Within r2SCAN, RbZr2As3O12 (R-3c) is found to have a high-frequency dielectric constant ε∞ of 3.03, an ionic dielectric constant ε_ion of 7.55, a refr. index of 1.74, a linear birefringence of 0.027, a reflectance R (hν < Eg) of 0.073 and an electronic polarizability αe of 28.6 Å³ per formula unit. Within HSE06, AlAg7F12 (P-1) is found to have a high-frequency dielectric constant ε∞ of 4.63, a refr. index of 2.15, a linear birefringence of 0.802, a reflectance R (hν < Eg) of 0.133 and an electronic polarizability αe of 35.5 Å³ per formula unit. Within r2SCAN+U and HSE06, Y2MnO8As (I-4m2) is found to have a high-frequency dielectric constant ε∞ of 3.64, an ionic dielectric constant ε_ion of 7.19, a refr. index of 1.91, a linear birefringence of 0.183, a reflectance R (hν < Eg) of 0.097 and an electronic polarizability αe of 17.5 Å³ per formula unit. Within r2SCAN, SZO (SrZrO3) (Imma) is found to have a high-frequency dielectric constant ε∞ of 4.24, an ionic dielectric constant ε_ion of 35.9, a refr. index of 2.06, a linear birefringence of 0.017, a reflectance R (hν < Eg) of 0.120 and an electronic polarizability αe of 8.63 Å³ per formula unit. Within r2SCAN+U and HSE06, VScF6 (Fm-3m) (remark: has imaginary modes) is found to have a high-frequency dielectric constant ε∞ of 2.14, a refr. index of 1.46, a linear birefringence of 0.000, a reflectance R (hν < Eg) of 0.035, an electronic polarizability αe of 8.10 Å³ per formula unit and a largest ωLO among the polar modes of 703 cm⁻¹. AlLi3GeO5 (Pna2_1) was studied in HSE06, where its high-frequency dielectric constant ε∞ equals 2.70, its refr. index equals 1.64, its linear birefringence equals 0.021, its reflectance R (hν < Eg) equals 0.059 and its electronic polarizability αe equals 8.91 Å³ per formula unit. YBi(AsO4)2 (I-4m2) was studied in r2SCAN, where its high-frequency dielectric constant ε∞ equals 3.87, its ionic dielectric constant ε_ion equals 12.5, its refr. index equals 1.97, its linear birefringence equals 0.113, its reflectance R (hν < Eg) equals 0.106 and its electronic polarizability αe equals 19.1 Å³ per formula unit. Within r2SCAN, Sr3LaC2N4F5 (Cm) is found to have a high-frequency dielectric constant ε∞ of 3.06, an ionic dielectric constant ε_ion of 8.12, a refr. index of 1.75, a linear birefringence of 0.205, a reflectance R (hν < Eg) of 0.074 and an electronic polarizability αe of 20.9 Å³ per formula unit. Be2SeS (I-42d) was studied in HSE06, where its high-frequency dielectric constant ε∞ equals 5.26, its refr. index equals 2.29, its linear birefringence equals 0.001, its reflectance R (hν < Eg) equals 0.154 and its electronic polarizability αe equals 8.82 Å³ per formula unit. RbCd(CO3)F (P-6m2) was studied in HSE06, where its high-frequency dielectric constant ε∞ equals 2.61, its refr. index equals 1.61, its linear birefringence equals 0.132, its reflectance R (hν < Eg) equals 0.055 and its electronic polarizability αe equals 8.51 Å³ per formula unit. CuBSeS (Cc) was studied in r2SCAN, where its high-frequency dielectric constant ε∞ equals 8.36, its ionic dielectric constant ε_ion equals 1.20, its refr. index equals 2.89, its linear birefringence equals 0.110, its reflectance R (hν < Eg) equals 0.236 and its electronic polarizability αe equals 10.5 Å³ per formula unit. alpha-LiGaO2 (R-3m) was studied in r2SCAN, where its high-frequency dielectric constant ε∞ equals 3.46, its ionic dielectric constant ε_ion equals 11.8, its refr. index equals 1.86, its linear birefringence equals 0.148, its reflectance R (hν < Eg) equals 0.091 and its electronic polarizability αe equals 3.79 Å³ per formula unit. Experimentally, LiGaO2 (Pna21) has an electronic permittivity of 2.99 (along a, spectroscopic ellipsometry) and a refractive index of 1.7477 (single crystal, at 500 nm, least principal value).